DFT results

ordered Cd$_{0.4}$Hg$_{0.6}$Te (Imm2), (100) surface, 6.9 Å thick film | hybrid DFT (HSE06) | ionization energy 5.47 eV
M-YTaO4 (C2/c) | DFT (r2SCAN) | lattice constant a 6.989 Å | lattice constant b 10.97 Å | lattice constant c 5.059 Å | β of the conventional cell 130.6 °; vs measured: b = 10.922 Å (powder X-ray diffraction, on the paper's own axes)
AuInZr (P6$_3$mc), (11-20) surface, 9.1 Å thick film | r²SCAN+SOC | density of states within about 0.2 eV of the Fermi level 0.813 states/eV per atom
Na$_2$O$_4$RbSb (I-42m), (100) surface, 11.9 Å thick film | hybrid DFT (HSE06) | surface energy 0.47 J/m2
C$_6$Si$_5$Sn (Pmm2), neutral C-on-Sn antisite defect, supercell size: 72 atoms | optB88-vdW | calculated widest gap near the Fermi level 1.183 eV | calculated gap between filled and empty levels 1.183 eV
Cu2Ti3CrS8 (R-3m) | DFT (PBEsol) (remark: not the ground state; doubtful) | spin polarisation near the Fermi level -6.64 %
BaSiSr (Pnma), substitutional Ca impurity at the Ba site, 1 out of 8 | PBE0 | calculated widest gap near the Fermi level 1.010 eV | calculated gap between filled and empty levels 1.010 eV
AlNbTiW (F-43m), (110) surface, 6.7 Å thick film | DFT (r2SCAN) | density of states within about 0.2 eV of the Fermi level 0.703 states/eV per atom
Hf$_3$N (P6$_3$22), substitutional Mo impurity at the Hf site, 1 out of 18 | DFT (PBEsol) | density of states within about 0.4 eV of the Fermi level 0.593 states/eV per atom
MgCd2S3 (P3m1), neutral Cd vacancy (site 1 of 2), 24-atom cell | DFT (r2SCAN) | net spin moment of the cell 1.997 μB | largest spin moment on one atom 0.382 μB
AsBiCaMg$_2$ (P3m1), substitutional P impurity at the Bi site, 1 out of 9 | hybrid DFT (HSE06) | calculated widest gap near the Fermi level 1.317 eV | calculated gap between filled and empty levels 1.317 eV
AsGa$_3$In$_2$Sb$_4$ (Imm2) | hybrid DFT (HSE06) | calculated smallest direct gap 0.309 eV | hole mass (harmonic mean over directions) 0.056 m_e
ILi$_2$NiO$_6$ (R3), substitutional Pt impurity at the Ni site, 1 out of 4 | DFT (PBEsol) (remark: doubtful) | substitution energy 0.02 eV
AgI$_5$Na$_4$ (R-3m) | r²SCAN+rVV10 (remark: doubtful) | mean electron mass 0.30 m_e
Al$_2$Ni$_2$Ru$_3$Ti$_3$ (Amm2) | PET-OMat-S (machine-learned potential) | lowest optical phonon at the zone centre (negative if imaginary) 89.04 cm⁻¹
MnO$_8$Pt$_3$, substitutional Sb impurity at the Pt site in a sheet, 1 out of 9 | LDA+U | calculated widest gap near the Fermi level 0.435 eV | calculated gap between filled and empty levels 0.015 eV